Experimentally, Mn0.50Zn0.50 (alloy, β1, CsCl type, Pm-3m) has an ordered moment of 3.4 μB (for Mn, canted, total Mn moment, neutron diffraction). With LAK, we obtain for B2 ZnMn in Pm-3m an electronic DOS in a window of about ±0.2 eV centered on the Fermi energy of 0.393 states/eV per atom, an avg. Fermi velocity vF of 8.211 10⁵ m/s, a spin polarisation in the vicinity of the Fermi level of -30.54 % and a largest atomic spin magnetic moment of 4.006 Bohr magnetons.
Calculations on Ti4NiPd in P4/mmm with HSE06 yield an electronic DOS in a window of about ±0.2 eV centered on the Fermi energy of 0.514 states/eV per atom, a shear modulus (VRH average) of 60.60 GPa, a Hill-averaged Young's modulus of 160.9 GPa, an elastic tensor component C11 of 258.5 GPa, an elastic tensor component C12 of 85.44 GPa and an elastic tensor component C13 of 137.6 GPa.
Calculations on Sr4IrAu in P4/mmm with PBEsol yield an electronic DOS in a window of about ±0.2 eV centered on the Fermi energy of 0.211 states/eV per atom, a shear modulus (VRH average) of 13.95 GPa, a Hill-averaged Young's modulus of 37.03 GPa, an elastic tensor component C11 of 55.30 GPa, an elastic tensor component C12 of 39.32 GPa and an elastic tensor component C13 of 13.97 GPa.
Calculations on CaLaIrCu in P3m1 with vdW-DF-C09 yield an electronic DOS in a window of about ±0.2 eV centered on the Fermi energy of 0.514 states/eV per atom and an avg. Fermi velocity vF of 4.694 10⁵ m/s.
Calculations on TiPdNiAl in F-43m with BLYP yield an electronic DOS in a window of about ±0.2 eV centered on the Fermi energy of 0.867 states/eV per atom and an avg. Fermi velocity vF of 2.967 10⁵ m/s.
Calculations on LaMoN2 in P4/mmm with TM yield an electronic DOS in a window of about ±0.2 eV centered on the Fermi energy of 0.337 states/eV per atom and an avg. Fermi velocity vF of 6.500 10⁵ m/s.
In the lab, unstrained Fe3Si (Fm-3m) shows an ordered moment of 1.2 μB (for Fe). With HSE06, we obtain for Fe3Si in Fm-3m (-1.2% uniaxial strain along [110]) an electronic DOS in a window of about ±0.2 eV centered on the Fermi energy of 0.243 states/eV per atom, a spin polarisation in the vicinity of the Fermi level of -2.10 % and a largest atomic spin magnetic moment of 2.943 Bohr magnetons.
Calculations on WTiS2Se2 in P-6m2 with optB88-vdW yield an electronic DOS in a window of about ±0.2 eV centered on the Fermi energy of 0.191 states/eV per atom.